2H delafossite GaCuO2, (10-10)-oriented surface, 13.1-Å-thick slab
functional: PBE
surface energy: 0.65 J/m²

CuPt-ordered GaAlAs2 (No. 160), (11-20)-oriented surface, 4.0-Å-thick slab
functional: PBEsol
ionization potential: 5.46 eV

trigonal Mo2S2SeTe (No. 156), substitutional Bi impurity at the Te site (Bi_Te), 1 in every 4 substituted
functional: LDA
remark: doubtful: it includes the strain energy of another functional's geometry
substitution energy: 1.19 eV

monoclinic ZrSnS2Se2 (No. 6)
functional: LDA
remark: doubtful: it includes the strain energy of another functional's geometry
energy of formation: -0.90 eV per atom

hexagonal silver aluminate (AgAlO2) (No. 194), (11-20)-oriented surface, 4.3-Å-thick slab
functional: PBEsol
electron affinity: 3.75 eV

AuCuSn2 (P3m1), Ag substituting for Cu (site 3 of 3), 1 in 9
functional: r²SCAN
remark: doubtful: it includes the strain energy of another functional's geometry
substitution energy: 0.28 eV

hexagonal LiC6 (No. 191), (10-10)-oriented surface, 11.2-Å-thick slab
functional: r²SCAN
remark: doubtful: it includes the strain energy of another functional's geometry
surface energy: 4.01 J/m²

FeMn (Pm-3m), (110) surface, 5.9 Å film
functional: MS2
work function: 4.56 eV

trigonal NbSn2S4Se2 (No. 156), substitutional Sb impurity at the Se site (Sb_Se) (next to 3 Sn), 1 in every 8 substituted
functional: PBE+D3(BJ)
density of states within about 0.4 eV of the Fermi level: 0.325 states/eV per atom

tetragonal TiPdZn2 (No. 123), (1 1 0)-oriented surface, 4.2-Å-thick slab
functional: PBEsol
work function: 4.48 eV

Ge2Si (P3m1), neutral Si-on-Ge antisite (site 3 of 8), 36-atom cell
functional: PBE0@PBE
computed widest gap near the Fermi level: 1.648 eV
computed gap between filled and empty levels: 1.648 eV

orthorhombic Ta2VCN2 (No. 38), (0 1 0)-oriented surface, 17.8-Å-thick slab
functional: LDA
work function: 4.46 eV

trigonal lanthanum oxyselenide (La2O2Se) (No. 164), (11-20)-oriented surface, 8.1-Å-thick slab
functional: PBE+D3(BJ)
electron affinity: 1.85 eV

hexagonal TiMoS4 (No. 187)
functional: r2SCAN+D3(BJ)
lattice constant a: 3.243 Å
lattice constant c: 12.14 Å

monoclinic TaNb2Se6 (No. 12), atomically thin sheet, thickness 1 layer
functional: PBE+D3(BJ)
work function: 4.94 eV

CuSe2 (Pnnm)
functional: PET-OMat-S (machine-learned potential)
volume: 19.9 Å³ per atom
experiment: volume 19.43 Å³/atom (diffraction)

hexagonal Hg2SSe (No. 186), (10-10)-oriented surface, 11.3-Å-thick slab
functional: HSE06
ionization potential: 5.93 eV

Sn4SiGe3O16 (Immm)
functional: RPBE
remark: doubtful: it includes the strain energy of another functional's geometry
energy of formation: -1.46 eV per atom

sulvanite-type copper niobium selenide, substitutional Te impurity at the Se site (Te_Se), 1 in every 16 substituted
functional: PBE
lattice constant a: 5.750 Å
mean distance from the doped site to its 4 nearest neighbours: 2.619 Å
change in volume per atom: 0.914 %

R8 germanium
functional: PBE
lattice constant a: 10.02 Å
lattice constant c: 5.970 Å

Sr2MgB2S6 (C2/m), N substituting for S (3-fold site), 1 in 18
functional: SevenNet-l3i5 (machine-learned potential)
substitution energy: 1.18 eV

wurtzite magnesium oxide, substitutional Al impurity at the Mg site (Al_Mg), 1 in every 18 substituted
functional: TPSS
computed widest gap near the Fermi level: 3.365 eV
computed gap between filled and empty levels: 0.000 eV
experiment: undoped MgO (Fm-3m): band gap 7.7 eV (approximate)

rhombohedral ScSbSeTe2 (No. 160), neutral Sb antisite on the Te site (Sb_Te) (next to 3 Sb), (0001) biaxial strain ε = -1% (indexed on the ordered crystal's axes), 35 atoms per cell
functional: PBEsol
density of states within about 0.4 eV of the Fermi level: 0.114 states/eV per atom

monoclinic YSc2InN4 (No. 12), (0 1 0)-oriented surface, 6.6-Å-thick slab
functional: PBEsol
electron affinity: 2.90 eV